- CuCaBa (I4mm, no. 107): r2SCAN meta-GGA phonon-limited basal-plane resistivity at 300 K 41.07 μΩ·cm, phonon contribution to the c-axis resistivity at 300 K 41.08 μΩ·cm, e-ph coupling constant 0.459, electron mean free path at 300 K 5.022 nm
- ZnNb2C (P63/mmc, no. 194): HSE06 hybrid DFT (remark: doubtful: it includes the strain energy of another functional's geometry) enthalpy of formation -0.50 eV per atom
- AuNbTi (P4/nmm, no. 129), [100] axis strained uniaxially by +2.4%: r2SCAN meta-GGA cell parameter along the c axis 9.186 Å, mass per unit volume 10.77 g/cc, ⟨d_NN⟩ 2.770 Å, shortest Nb nearest-neighbour distance 2.803 Å, maximum first-shell bond length around niobium 3.419 Å, mean lateral strain ε_lat -0.809 %
- CdZr2 (I4/mmm, no. 139): HSE06 hybrid DFT N(E) within ~0.2 eV of E_F 0.566 states/eV per atom, avg. Fermi velocity v_F 4.070 10⁵ m/s
- mercury selenide (HgSe) (Cmc21, no. 36): SevenNet-0+D3(BJ) (machine-learned potential) ω_max(Γ) of the simulation cell 168.9 1/cm
- NiPtSi (F-43m, no. 216): r2SCAN meta-GGA (remark: without LO-TO splitting) highest phonon wavenumber at q = 0 (without LO–TO splitting) 370 1/cm
- silver arsenide (Ag3As) (Pmmn, no. 59): optB88-vdW N(E) within ~0.2 eV of E_F 0.251 states/eV per atom
- SbN2S2 (C2/m, no. 12): r²SCAN+D3(BJ) cell parameter a 6.447 Å, lattice parameter b 3.686 Å, cell parameter along the c axis 9.669 Å, mass per unit volume 3.114 g/cc, ⟨d_NN⟩ 2.014 Å, mean bond length at the S site for 3-fold coordination 2.629 Å
- ZrY2C3 (I4/mmm, no. 139): WC N(E) within ~0.2 eV of E_F 0.625 states/eV per atom
- ordered AlAs0.25Sb0.75 (P3m1, no. 156): LMBJ electron band mass 0.17 mₑ
- B2NP (P-4m2): DFT (PBEsol) θ_D from the mean sound velocity 1304 K
- Ga2SSe2 (Imm2, no. 44), +2% equibiaxial strain in (001): PBEsol on HSE06 bands + spin-orbit coupling electron mobility averaged over all directions at 300 K 337.3 cm² V⁻¹ s⁻¹, average electron mobility μ_e parallel to the strain plane at 300 K 339.1 cm² V⁻¹ s⁻¹, electron mobility μ_e normal to the strain plane at 300 K 333.7 cm² V⁻¹ s⁻¹, Tr(μ_h)/3 at T = 300 K 12.01 cm² V⁻¹ s⁻¹, mean mobility of holes parallel to the strained plane at 300 K 13.14 cm² V⁻¹ s⁻¹, hole mobility μ_h normal to the plane of strain at 300 K 9.743 cm² V⁻¹ s⁻¹
- Tl2PdHgCl6 (C2/m): DFT-LDA frequency of the lowest Γ-point optical mode (negative values denote imaginary frequencies) 35.47 1/cm
- MgPbSn4Se6 (P2/m): DFT (PBEsol) cell parameter a 7.288 Å, lattice parameter b 4.180 Å, cell parameter along the c axis 10.18 Å, mass per unit volume 6.317 g/cc, ⟨d_NN⟩ 2.893 Å, lattice angle β of the conventional cell 90.32 deg
- Li2BaHfO4 (I-42m): PBEsol+U electron band mass 0.55 mₑ
- ZrTaNb2N4 (P3m1): TPSS cell volume per atom 11.1 Å³/atom
- IrGe2 (Fm-3m, no. 225): DFT (PBEsol) bulk modulus K 157 GPa
- Cd2CaCs2S4 (C2/m, no. 12): PET-MAD-S 1.6 (machine-learned potential) cell volume per atom 29.2 Å³/atom
- indium niobate (InNbO4) (F-43m, no. 216): HSE06+BSE E_b^exc of the direct-exciton ground state 1.733 eV, E_X (lowest bright state) 4.398 eV, refractive index n at 589 nm with electron-hole interaction 1.706
- rock-salt indium nitride (Fm-3m, no. 225), (110) plane strained biaxially by -2.4%, remaining dimensions unchanged: rSCAN calculated smallest direct gap 1.620 eV [expt.: unstrained InN (P63mc): band gap = 0.7 eV (approximate)]
- Ta2Os (P-3m1): SevenNet-l3i5 (machine-learned potential) (remark: without LO-TO splitting) highest phonon wavenumber at q = 0 (without LO–TO splitting) 176 1/cm
- RuNiCu (I4mm): HSE06 hybrid DFT (remark: doubtful: it includes the strain energy of another functional's geometry) enthalpy of formation 0.29 eV per atom
- InBa2O3F (P4/nmm, no. 129), -1% equibiaxial strain in (001): DD-PBE0 calculated E_g 4.69 eV [expt.: unstrained InBa2O3F (P4/nmm): band gap = 4.28 eV (powder, diffuse reflectance)]
- ZrRhPt (P63/mmc): OFR2 N(E) within ~0.2 eV of E_F 0.596 states/eV per atom